Task: estimate the DFT (PBE) result for the (110) surface of zinc-blende AlAs (space group F-43m) (10.0 Å film).
Answer: calculated smallest valence-to-conduction band gap at the same k-point 1.299 eV
Measurements on bulk AlAs (zincblende, F-43m) find a smallest direct gap of 3.03 eV (300 K, excitonic gap, photoluminescence).

Q: What does LAK give for a (110) slab of zinc blende GaSb (film thickness 10.8 Å)?
A: The calculated smallest valence-to-conduction band gap at the same k-point is 1.152 eV.
In experiments on bulk GaSb (cubic, F-43m), the band gap is 0.72 eV (300 K).

Task: estimate the HSE06@PBE result for tetragonal AlGa2P2Sb (space group I-4m2, no. 119).
Answer: calculated smallest valence-to-conduction band gap at the same k-point 1.138 eV

Task: estimate the r2SCAN+rVV10 result for a sheet of GaScO3 (space group P3m1) (1 layer).
Answer: calculated smallest valence-to-conduction band gap at the same k-point 1.819 eV

Task: estimate the HSE06@PBE result for monoclinic Al2LiNaO4 (space group C2/m, no. 12).
Answer: calculated smallest valence-to-conduction band gap at the same k-point 7.386 eV

Q: What does HSEsol give for a 2D form of edgarbaileyite (Hg6O7Si2) (2-layer)?
A: The calculated smallest valence-to-conduction band gap at the same k-point is 2.681 eV.

Task: estimate the TPSS result for the (11-20) surface of Sn2GeSeTe2 (space group P3m1) (8.5 Å film).
Answer: calculated smallest valence-to-conduction band gap at the same k-point 0.970 eV

Task: estimate the HSE06 hybrid DFT result for a (010) slab of monoclinic GaIn3P4 (space group Cm, no. 8) (film thickness 10.2 Å).
Answer: calculated smallest valence-to-conduction band gap at the same k-point 1.981 eV
Experimentally, In0.75Ga0.25P (P63mc) has a band gap of 1.6 eV (nanostructure, 10 K, photoluminescence assigned to band-to-band emission).